DFT results

ZnY2Sc in P4/mmm
functional: PET-MAD-S 1.6 (machine-learned potential)
bulk modulus: 49 GPa

AgMgKTe2 in #119
functional: PBEsol
volume: 29.7 Å³ per atom

WRbF6 in #148
functional: r2SCAN
remark: doubtful: the cells may be in different spin or electronic states, so their differences needn't come from the stated change
density of states within about 0.2 eV of the Fermi level: 1.946 states/eV per atom

Mg4ZnS3Se2 in Cm
functional: r²SCAN+D4
energy of mixing from Zn5S3Se2 and Mg5S3Se2 in the Cm structure: 11.95 meV/atom

rhombohedral CuLaO3
functional: r2SCAN
volume: 11.4 Å³ per atom
lab value: volume = 11.54 Å³/atom (diffraction)

ordered Mg0.2Cd0.4Hg0.4Te in #44
functional: PBEsol
formation energy: -0.37 eV per atom

SnAlAgTeS3 in #1
functional: LDA
volume: 24.8 Å³ per atom

InTi in #123
functional: PBEsol
bulk modulus: 109 GPa

Ba2HFI2 in #115, +1.6% uniaxial deformation along [110]
functional: r2SCAN
volume: 29.3 Å³ per atom

SrAuSb in P-6m2, +1.6% uniaxial strain along [11-20], other dimensions held
functional: PBEsol
lowest optical phonon at the zone centre (negative if imaginary): 29.75 cm⁻¹

K2RbBr3 in #164
functional: PBEsol
formation energy: -1.85 eV per atom

Sc3Pd2Mg3Si in P-62m
functional: TM
remark: doubtful
density of states within about 0.2 eV of the Fermi level: 0.620 states/eV per atom